First-principles data

We ran DFT-PBEsol on the HfNbNO3 (1 0 0) surface [P21, monoclinic] (9.9 Å film) and found that its calculated electronic band gap is 2.53 eV.

We ran GW (G₀W₀@PBE) on WMoSeTeS2 [P3m1, trigonal] (remark: doubtful) and found that its calculated electronic band gap is 1.00 eV.

When the ZnSiAsSb (11-20) surface [R3m, rhombohedral] (6.1 Å film) is calculated with DFT-PBEsol, the calculated electronic band gap is 0.00 eV.

We ran DFT-PBEsol on the pyrite-type nickel diphosphide (0 0 1) surface (5.4 Å film) and found that its calculated electronic band gap is 0.20 eV. When bulk NiP2 (C2/c) is measured, the optical gap is 0.73 eV (298 K).

We ran rev-vdW-DF2 on an ultrathin sheet of In2TeSe [Cm, monoclinic] (1 layer) and found that its calculated electronic band gap is 1.35 eV.

We ran PBE0@PBE on the (1 0 0) face of cadmium zinc telluride (CdZnTe2) [Pmn21, orthorhombic] (4.5 Å film) and found that its calculated electronic band gap is 3.87 eV.

When Li2TaNbO6 [R3] is calculated with HSE06@PBE, the calculated electronic band gap is 5.46 eV.

We ran DFT-r2SCAN on NiAs-type SnCu and found that its calculated electronic band gap is 0.00 eV.

We ran DFT (LDA) on H5P3O10 [P-1] and found that its calculated electronic band gap is 5.75 eV.

We ran DFT-HSE06 on an ultrathin sheet of hafnium titanium sulfide (HfTiS4) [P2/m, monoclinic] (3 layers) and found that its calculated electronic band gap is 0.98 eV.

We ran PBE0+D3(BJ) on cubic strontium zirconium trioxide [Pm-3m, cubic] and found that its calculated electronic band gap is 5.57 eV.

When lithium metagermanate [Cmc21, orthorhombic] is calculated with DFT-PBEsol, the calculated electronic band gap is 3.80 eV. In the lab, Li2GeO3 (Cmc21) shows an optical gap of 6.0 eV.

When the (110) surface of chalcopyrite LiInTe2 [I-42d] (9.2 Å film) is calculated with DFT-PBE, the calculated electronic band gap is 1.68 eV. In the lab, bulk LiInTe2 (tetragonal, I-42d) shows a band gap of 1.5 eV (direct).

We ran PBE0@PBE on the (11-20) face of gallium aluminum arsenide (GaAl2As3) [P3m1, trigonal] (10.1 Å film) and found that its calculated electronic band gap is 2.10 eV.

We ran DFT (LDA) on manganese iron boride (MnFeB8) [P2/m, monoclinic] and found that its calculated electronic band gap is 0.00 eV.

We ran DFT (LDA) on TiMoC2 [R-3m] and found that its calculated electronic band gap is 0.00 eV.

When the CsCl-type potassium iodide (1 1 0) surface (6.1 Å film) is calculated with PBE0@PBE, the calculated electronic band gap is 4.76 eV. When bulk KI (rocksalt, Fm-3m) is measured, the band gap is 6.0 eV.

When the germanium(IV) selenide (1 0 0) surface [Fdd2, orthorhombic] (6.9 Å film) is calculated with DFT-PBE, the calculated electronic band gap is 1.14 eV. In the lab, bulk GeSe2 (P21/c) shows a band gap of 2.74 eV (at an unstated temperature).

We ran DFT-r2SCAN on C40 vanadium disilicide [P6222, hexagonal] and found that its calculated electronic band gap is 0.00 eV. Experimentally, VSi2 (P6222) has a band gap of 0 eV (a metal, no gap).

We ran r2SCAN+D3(BJ) on indium monobismuthide [P4/nmm, tetragonal] and found that its calculated electronic band gap is 0.00 eV.

When an ultrathin sheet of BiSb3S3Te3 [Cm, monoclinic] (2 layers) is calculated with HSE06@PBE (remark: doubtful: the step to a band edge, which was taken from another method's bands, may not hold here), the calculated electronic band gap is 0.55 eV.

We ran PBE+D3(BJ) on the (0001) surface of corundum-type In2O3 [R-3c] (4.9 Å film) and found that its calculated electronic band gap is 1.17 eV. Experiment gives bulk In2O3 (rhombohedral (corundum-type), from the matched diffraction card and hexagonal indexing, R-3c) an optical gap of 3.08 eV (powder, UV-visible absorption).

We ran DFT-r2SCAN on Al6P2Sb3As [Cm, monoclinic] and found that its calculated electronic band gap is 0.90 eV.

We ran revPBE on an ultrathin sheet of tungsten molybdenum sulfide (WMoS4) and found that its calculated electronic band gap is 1.60 eV.